Within r2SCAN+rVV10, ZnGaAsI (P-3m1) is found to have a formation energy of -0.4 eV/atom.
PtPb4 (P4/nbm) was studied in r²SCAN, where its formation energy equals -0.2 eV/atom.
KBi2CuS4 (R3m) was studied in r²SCAN, where its formation energy equals -0.6 eV/atom.
Gd2Sb (I4/mmm) was studied in r2SCAN+rVV10, where its formation energy equals -1.0 eV/atom.
Pd6As2P (I4/mmm) was studied in BEEF-vdW, where its formation energy equals -0.3 eV/atom.
Measurements on Pb3(PO4)2 (C2/c) find a formation enthalpy of -620.3 kcal/mol (single crystal, 298 K). beta-Pb3(PO4)2 (R-3m) was studied in r2SCAN+rVV10, where its formation energy equals -2.1 eV/atom.
Cu2SnF6 (C2/m) was studied in r²SCAN, where its formation energy equals -2.0 eV/atom.
Within r²SCAN, NbFeRa2O6 (Fm-3m) is found to have a formation energy of -2.7 eV/atom.
Measurements on PbSrO3 (Pnma) find a formation enthalpy of -949.4 kJ/mol (powder, 298.15 K, isoperibol solution calorimetry in 6M HCl). Within r2SCAN+rVV10, orthorhombic PbSrO3 (Pnma) is found to have a formation energy of -2.0 eV/atom.
Within PBE, RuCsGe (P4/nmm) is found to have a formation energy of -0.1 eV/atom.
Measurements on NpN (Fm-3m) find a formation enthalpy of -305 kJ/mol, or -1.58 eV/atom (298.15 K, assessed value, from vaporisation data near 2000 K, vapour pressure measurements). rock salt NpN was studied in r²SCAN, where its formation energy equals -1.6 eV/atom.
As measured, MoB (I41/amd) has a formation enthalpy of -104 kJ/mol (at 298 K). Within r²SCAN, MoB (I41/amd) is found to have a formation energy of -0.5 eV/atom.
Within r²SCAN, ordered Sr0.25Ca0.75O (R-3m) is found to have a formation energy of -3.1 eV/atom.
Cu3Sr2LiSe4 (P2_1/m) was studied in r2SCAN+rVV10, where its formation energy equals -1.2 eV/atom.
Within PBE, NaAlSi (P63/mmc) is found to have a formation energy of 0.0 eV/atom.
Within r2SCAN+U, Ni2LaSrO6 (R32) is found to have a formation energy of -2.1 eV/atom.
V2ScNa3O8 (P-3m1) was studied in r²SCAN, where its formation energy equals -2.7 eV/atom.
In experiments on KHCO2 (Cmcm), the formation enthalpy is -679.7 kJ/mol (298.15 K, critically evaluated thermochemical data). KHCO2 (Cmcm) was studied in r²SCAN, where its formation energy equals -1.4 eV/atom.
NbTe3 (P2_1/m) was studied in rev-vdW-DF2, where its formation energy equals -0.3 eV/atom.
Ba3BiN (Pm-3m) was studied in r2SCAN+rVV10, where its formation energy equals -1.0 eV/atom.
Within r2SCAN+U, NiSrO3 (C2/m) is found to have a formation energy of -1.9 eV/atom.
Within r2SCAN+rVV10, Cd4GeSe6 (Cc) is found to have a formation energy of -0.6 eV/atom.
Within r2SCAN+rVV10, YCs3I6 (R-3) is found to have a formation energy of -1.7 eV/atom.
Within LDA, Ir2OsB2 (I4/mmm) is found to have a formation energy of 0.0 eV/atom.
Na2PdAs2 (Cmcm) was studied in r2SCAN+rVV10, where its formation energy equals -0.5 eV/atom.
Within r²SCAN, Co2LaB2C (I4/mmm) is found to have a formation energy of -0.3 eV/atom.
La3CsSbTe (Immm) (treated as non-magnetic) was studied in PBE, where its formation energy equals -0.9 eV/atom.
Within rev-vdW-DF2, LaTeI (Pmmn) is found to have a formation energy of -1.5 eV/atom.
Experimentally, AuSe (C2/m) has a formation enthalpy of -0.0409 eV/atom (monoclinic, 298 K). beta-AuSe was studied in r2SCAN+rVV10, where its formation energy equals -0.1 eV/atom.
Within r2SCAN+rVV10, ZnYRbTe3 (Pnma) is found to have a formation energy of -1.3 eV/atom.
TaCeC2 (Pmmn) was studied in r²SCAN, where its formation energy equals -0.5 eV/atom.
Within r2SCAN+rVV10, BeCuTlSe2 (I-4m2) is found to have a formation energy of -0.5 eV/atom.